When HfAg₂Cl₆ (space group P3̄1m) is calculated with r2SCAN+rVV10, the mean atomic volume is 24 Å3/atom. When ordered Hf₀.₅Zr₀.₅O₂ (space group P1̄) is calculated with r2SCAN, the mean atomic volume is 12 Å3/atom. When ordered Sc₃In₀.₅Ga₀.₅ (space group Fm3̄m) is calculated with r2SCAN, the mean atomic volume is 22 Å3/atom. We ran HSE06 on NaSc7V7O28(ClO4) (space group Fmm2) and found that its mean atomic volume is 12 Å3/atom. We ran r2SCAN on In₄PtCa (space group Cmcm) and found that its mean atomic volume is 24 Å3/atom. We ran revTPSS on ZnMg₄La (space group P6̄m2) and found that its mean atomic volume is 24 Å3/atom. We ran r2SCAN on CrOCl (space group Pmmn) and found that its mean atomic volume is 16 Å3/atom. When Tl12SiO4(TeO3)4 (space group I-43m) is calculated with r2SCAN, the mean atomic volume is 21 Å3/atom. When Cs2Mg2RhSb3O12 (space group P-4) is calculated with PBEsol, the mean atomic volume is 16 Å3/atom. We ran r2SCAN on Au₃Zr₆C₄ (space group R3̄m) and found that its mean atomic volume is 16 Å3/atom. We ran r2SCAN on AlPt₃Si₅ (space group Imm2) and found that its mean atomic volume is 16 Å3/atom. When B₂O₃ (space group P6̄) (treated as non-magnetic) is calculated with r2SCAN, the mean atomic volume is 14 Å3/atom. In the lab, B2O3 (P3121) shows a volume of 9.05 Å³/atom (diffraction).